Computed values

When NaSn$_2$SbS$_4$ (space group Cm) is calculated with r²SCAN with spin-orbit coupling, the bandgap computed using r2SCAN with SOC is 0.21 eV.

We ran DFT-r2SCAN on Li$_2$Sr$_5$O$_5$ (space group R3m) and found that its formation enthalpy is -2.38 eV atom⁻¹.

We ran PET-OMAD on Ba2H3I (space group P-3m1) and found that its (∂P/∂T)_V at 300 K (MLIP) is 2.39 MPa/K.

We ran r²SCAN+D4 on WS4 (space group Cm) and found that its mass per unit volume is 4.96 g/cm^3 and its energy above the convex hull of competing phases is 48 meV per atom.

When Ba2Sr2As2O (space group I4/mmm) is calculated with DFT-r2SCAN (remark: without LO-TO splitting), the highest Γ-point phonon frequency is 318 1/cm.

We ran r²SCAN+rVV10 on CsTlGe$_2$I$_6$ (space group R3) and found that its magnetic moment is 0.00 μ_B/atom.

When lithium hexafluorozirconate (space group P4$_2$/mnm) is calculated with DFT-r2SCAN, the mass per unit volume is 3.51 g/cm^3, the energy above the convex hull of competing phases is 27 meV per atom and the cohesive energy is 5.23 eV atom⁻¹.

We ran DFT-r2SCAN on TaNb$_2$Sn (space group P4$_2$/mmc) and found that its magnetic moment is 0.00 μ_B/atom.

We ran DFT-r2SCAN on KCO$_2$(NO$_3$) (space group Cm) and found that its V/N is 15.6 A^3/atom.

When CaTiN$_2$ (space group P4/nmm) is calculated with DFT-HSE06, the calculated direct band gap is 1.98 eV, the mass per unit volume is 3.60 g/cm^3 and the energy above the convex hull of competing phases is -102 meV per atom.

When Mn$_2$SnSeS$_3$ (space group Amm2) is calculated with r²SCAN+rVV10, averaged at 300 K, the avg. m$_h$* is 0.63 mₑ.

When α-LaS2 (space group P21/c) is calculated with r²SCAN+rVV10, the magnetic moment is 0.00 μ_B/atom.

When KAs$_8$ (space group P-3m1) is calculated with DFT-r2SCAN, the calculated E$_{gap}$ is 0.00 eV.

We ran DFT-r2SCAN on KSb$_2$(PO$_4$)(SO$_4$)$_2$ (space group P-1) and found that its formation enthalpy is -1.76 eV atom⁻¹.

Measurements on MoO3 (Pnma) find a density of 4.7 g/cm³ (given as relative density). Measurements on MoO3 (orthorhombic, Pnma) find a cohesive energy of 2136 kJ/mol (atomization energy at 0 K). We ran DFT-r2SCAN on MoO3 (space group P31m) and found that its mass per unit volume is 3.89 g/cm^3, its energy above the convex hull of competing phases is 11 meV per atom and its cohesive energy is 5.60 eV atom⁻¹.

Experimentally, K2Ag2SnTe4 (tetragonal) has a density of 5.417 g/cm³ (single crystal, calculated from X-ray cell). We ran r²SCAN+rVV10 on K$_2$Ag$_2$SnTe$_4$ (space group Fmm2) and found that its mass per unit volume is 5.39 g/cm^3, its energy above the convex hull of competing phases is 1 meV per atom and its cohesive energy is 3.00 eV atom⁻¹.

When Li3Cu4S4 (space group P2/m) is calculated with r²SCAN+rVV10, the magnetic moment is 0.00 μ_B/atom.

When MgHfF$_6$ (space group R-3) is calculated with DFT-r2SCAN, the electronic contribution to the dielectric constant is 1.97, the lowest optical phonon frequency at Γ is 57 1/cm and the maximum phonon frequency ω$_{max}$ at Γ (with NAC) is 659 1/cm.

Experiment gives La4Rh3 (I-43d) a volume of 25.70 Å³/atom (diffraction). When La$_4$Rh$_3$ (space group I-43d) is calculated with PBEsol, at 300 K with vibrations, the V(300 K) from PBEsol including phonons is 24.94 A^3/atom.

When Sr$_2$Cd$_2$Zn (space group Immm) is calculated with DFT-r2SCAN, the mass per unit volume is 5.20 g/cm^3, the energy above the convex hull of competing phases is 57 meV per atom, the cohesive energy is 1.71 eV atom⁻¹ and the N(E$_F$) is 0.62 per eV per atom.

When BaLaTi$_2$S$_6$ (space group P-6m2) is calculated with r²SCAN+rVV10, the mass per unit volume is 4.42 g/cm^3, the energy above the convex hull of competing phases is 76 meV per atom, the cohesive energy is 5.44 eV atom⁻¹ and the N(E$_F$) is 0.12 per eV per atom.

We ran DFT-PBEsol on L12 TaRh$_3$ (space group Pm-3m) and found that its phonon-limited electrical resistivity at 300 K in the lowest-resistivity direction is 8.09 μΩ cm, its ρ$_{max}$/ρ$_{min}$ over crystal directions is 1.00, its ρ$_{ph}$(77 K) from Ziman's resistivity formula is 1.00 μΩ cm, its phonon-limited TCR at 300 K is 0.37 % per K, its Drude relaxation time at 300 K is 19.2 fs and its DFT-PBEsol intraband plasma frequency is 5.61 eV.

When chalcopyrite CuBSe$_2$ is calculated with DFT-r2SCAN, the formation enthalpy is -0.19 eV atom⁻¹.

When In$_3$AsSe$_3$ (space group P3m1) is calculated with a calculation of effective masses (r²SCAN on HSE06+D3's structure, without spin-orbit coupling), the minimum eigenvalue of the hole effective-mass tensor is 0.73 mₑ, the largest principal effective mass of holes is 18.74 mₑ, the energy separation between the highest and second-highest valence bands at the VBM k-point is 0.00 eV, the smallest vertical gap to the next band up among states near the conduction band edge is 1.45 eV and the smallest energy separation to the next band among states near the valence band maximum is 0.00 eV.